1. ZnAl2O4 spinel (space group Fd-3m), +1.5% shear strain between [001] and [110]: MN12-SX theoretical minimum vertical band gap 5.915 eV
2. BaLaAuTe3 (space group #63): DFT-HSE06 theoretical minimum vertical band gap 1.630 eV
3. C26H18N4Ni (space group Cmc21), at 1 GPa: DFT-HSE06 theoretical minimum vertical band gap 2.171 eV
4. YAuO2 (space group #194), +1.5% uniaxial strain along [11-20]: SCAN theoretical minimum vertical band gap 2.857 eV
5. InAs7O12 (space group #1): PBEsol+D3 theoretical minimum vertical band gap 2.198 eV
6. PbHgSe2 (space group #122): vdW-DF3-opt2 theoretical minimum vertical band gap 1.218 eV
7. CdGa4Sb4Se (space group #160): N12-SX theoretical minimum vertical band gap 0.768 eV
8. C26H16S2 (space group #13): RS-DDH theoretical minimum vertical band gap 4.120 eV
9. ordered In0.8Al0.2P0.6Sb0.4 (space group #44): DFT-HSE06 theoretical minimum vertical band gap 0.698 eV
10. YTeF (space group #129): DFT-PBEsol theoretical minimum vertical band gap 0.342 eV
11. SbSe2 (space group #12), +2% biaxial strain in the (001) plane, other dimensions held: r2SCAN+rVV10 theoretical minimum vertical band gap 0.975 eV
12. Ba2PbTe3 (space group #164), -1% biaxial strain in the (0001) plane: DFT (LDA) theoretical minimum vertical band gap 1.595 eV
13. Pd2TeSeO6 (space group Cm), +1% uniaxial strain along [010]: mBEEF theoretical minimum vertical band gap 1.501 eV
14. Cs5AuO2Te (space group #123): DFT-HSE06 theoretical minimum vertical band gap 2.221 eV, median of the optical transition energies 6.962 eV
15. NaRhS2 (space group #160): r2SCAN+rVV10 theoretical minimum vertical band gap 1.185 eV
16. ZrS3 (zirconium trisulfide) (space group #63), +0.5% uniaxial strain along [001]: HSE06+D3 theoretical minimum vertical band gap 1.908 eV, hole effective mass (harmonic mean over directions) 0.903 m0, ΔE vs. the undeformed cell 0.210 meV/atom, applied uniaxial stress (σ > 0 for tension) 0.707 GPa [lab value: unstrained ZrS3 (P21/m): hole mass 0.49 m_e (along a, nano-ARPES); unstrained ZrS3 (ZrSe3 type, P21/m): smallest direct gap 2.57 eV (single crystal, E perpendicular to b, optical absorption)]
17. V2O5 (vanadium(V) oxide) (space group #55): DFT-HSE06 theoretical minimum vertical band gap 2.563 eV [lab value: V2O5 (Pmmn): smallest direct gap 2.3 eV (powder, diffuse reflectance)]
18. Ti3SnO8 (space group #3): DFT-HSE06 theoretical minimum vertical band gap 4.124 eV
19. C10H4Br2N4S4 (space group #14): HISS theoretical minimum vertical band gap 2.047 eV, hole effective mass (harmonic mean over directions) 1.187 m0
20. beta-indium monoselenide, at 1 GPa: LDA (VWN) theoretical minimum vertical band gap 0.233 eV [lab value: InSe (P63/mmc): band gap 1.34 eV (as the energy of the lowest free exciton, at 17 K, by optical absorption, on a single crystal)]
21. S (sulfur) (space group #15), at 6 GPa: PBEsol+D3 theoretical minimum vertical band gap 1.841 eV
22. Al5Sb3Te3 (space group #25): mBJ theoretical minimum vertical band gap 1.387 eV
23. KLaSn2O6 (space group #123), +2.4% uniaxial strain along [100]: vdW-DF-cx theoretical minimum vertical band gap 1.174 eV
24. AgGaS2 (silver thiogallate) (space group #166), on the lattice of AgInS2: HISS+SOC theoretical minimum vertical band gap 1.227 eV [lab value: unstrained AgGaS2 (chalcopyrite, I-42d): band gap 2.6 eV (direct, approximate)]
25. rock-salt quicklime, +2.4% uniaxial strain along [110], other dimensions held: DFT-HSE06 theoretical minimum vertical band gap 5.666 eV, ΔE vs. the undeformed cell 5.272 meV/atom, applied uniaxial stress (σ > 0 for tension) 4.982 GPa [lab value: unstrained CaO (NaCl type, Fm-3m): smallest direct gap 6.88 eV (single crystal, 2 K, direct gap at X point)]
26. CSe2 (carbon diselenide) (space group #167), at 1 GPa: DD-r2SCANH theoretical minimum vertical band gap 3.848 eV, median of the optical transition energies 5.395 eV
27. rutile MgF2 (space group P42/mnm), +2% biaxial strain in the (110) plane: DD-r2SCANH theoretical minimum vertical band gap 13.40 eV [lab value: unstrained MgF2 (P42/mnm): band gap 12.2 eV]
28. ordered Mg0.4Cd0.6S0.6Se0.4 (space group #44), -1% uniaxial strain along [001]: PBEsol0 theoretical minimum vertical band gap 2.925 eV
29. In3Ga4AlAs8 (space group Pm), +2% biaxial strain in the (010) plane: DFT-HSE06 theoretical minimum vertical band gap 0.413 eV
30. CaRhO6Br (space group #149), +2.4% biaxial strain in the (0001) plane: M11-L theoretical minimum vertical band gap 1.845 eV
31. Mg2SnO3 (space group #10): B1WC (remark: doubtful) theoretical minimum vertical band gap 0.692 eV, median of the optical transition energies 3.930 eV
32. orthorhombic CsPbBr3 (space group Pnma), -2.4% uniaxial strain along [010], other dimensions held: rSCAN theoretical minimum vertical band gap 3.403 eV